Computed values

## ordered Si0.5Ge0.5 (space group P3m1), biaxial ε_∥ = +4.5%, (0001) plane
Tersoff (force field) results
volume: 22.8 Å³/atom

## Ga4B2As3Sb3 (space group P3m1)
PBEsol results
volume: 22.4 Å³/atom

## HgB2C8As8 (space group P-3m1)
optB86b-vdW results
volume: 25.8 Å³/atom

## CaGe (space group Cmcm), biaxial ε_∥ = -3%, (001) plane
PBEsol results
volume: 23.0 Å³/atom

## VRuTaN3 (space group P3)
PBEsol results
volume: 10.2 Å³/atom

## LaY5N6 (space group C2/m)
PET-MAD-S 1.6 (machine-learned potential) results
volume: 15.3 Å³/atom

## Mo4Cu (space group P-1)
EAM (force field) results
volume: 15.3 Å³/atom

## ScZnSe2 (space group P4/mmm)
PET-OMat-S (machine-learned potential) results
volume: 20.7 Å³/atom

## In5NP4 (space group R3m)
r2SCAN+SOC results
volume: 23.6 Å³/atom

## A15 IrMo3, under an applied pressure of 5 GPa
HSE06 results
volume: 14.9 Å³/atom

## AlGaCu2Te4 (space group I-4)
r2SCAN results
volume: 27.4 Å³/atom

## LiRbGeF6 (space group P312)
r2SCAN results
volume: 15.4 Å³/atom

## HfSnSi2O8 (space group P2/m)
LDA results
volume: 9.8 Å³/atom

## Al3P2As (space group Imm2)
LDA results
volume: 20.8 Å³/atom

## tantalum disilicide (TaSi2) (space group Cmcm)
HSE06 results
volume: 14.9 Å³/atom
measured: TaSi2 (P6422): volume 14.47 Å³/atom (diffraction)

## Zn3Al (space group C2/m), +1% biaxial strain in the (010) plane
HSE06 results
remark: doubtful: the k-mesh, or the interpolation on it, may be too coarse
volume: 15.7 Å³/atom

## Pt3AuAl8 (space group Pm-3m)
r2SCAN+rVV10 results
volume: 17.3 Å³/atom

## NiHfSrAs2 (space group I-4m2)
PBEsol results
volume: 20.9 Å³/atom

## V3Te2 (space group I4/mmm)
HSE06+D3(BJ) results
volume: 17.4 Å³/atom

## Ti5Mg (space group P-6m2), under an applied pressure of 5 GPa
MS-PBEl results
volume: 17.3 Å³/atom

## AlNbZrC (space group P-3m1)
BEEF-vdW results
volume: 16.0 Å³/atom

## Cd3Sc3Sb3SeS2 (space group Cm)
PBEsol results
volume: 29.7 Å³/atom

## RhNaRb2F6 (space group Fm-3m)
optB88-vdW results
volume: 15.5 Å³/atom
measured: volume 15.31 Å³/atom (diffraction)

## KAgCdS2 (space group P2/c)
PBEsol results
volume: 25.5 Å³/atom

## C3IN (space group P21/m)
r2SCAN+D4+SOC results
volume: 21.4 Å³/atom

## L12 Ir3V
PET-MAD-S 1.6 (machine-learned potential) results
volume: 13.9 Å³/atom
measured: volume 13.85 Å³/atom (diffraction)

## Ga2AlZr6C3 (space group C2/m)
optB88-vdW results
volume: 17.2 Å³/atom

## TaNb2C3 (space group P-6m2)
r2SCAN results
volume: 11.6 Å³/atom

## ordered Hf0.5Zr0.5V5 (space group C2/m)
r2SCAN results
volume: 14.8 Å³/atom

## VTi3Zr2O2 (space group Imm2), under uniaxial strain of -3.6% in the [010] direction
r2SCAN+D3(BJ)+SOC results
volume: 13.9 Å³/atom

## ordered Sn2.5Si0.5C (space group R3m)
PET-OMat-S (machine-learned potential) results
volume: 22.6 Å³/atom

## AlB4P3As2 (space group R3m), under an applied pressure of 6 GPa
LDA results
volume: 13.2 Å³/atom